Calculated properties

r²SCAN predicts that Li2PtCu in Fm-3m has a volume of 12.2 Å³/atom.
r2SCAN+rVV10 predicts that vanadia in P21/m has a volume of 12.6 Å³/atom. In the lab, V2O5 (Pmmn) shows a volume of 12.65 Å³/atom (diffraction).
r2SCAN+rVV10 predicts that tripotassium arsenide in P63/mmc has a volume of 36.4 Å³/atom. Experimentally, K3As (P63/mmc) has a volume of 36.99 Å³/atom (diffraction).
r²SCAN predicts that Li4CrSi5N10 in Cm has a volume of 9.8 Å³/atom.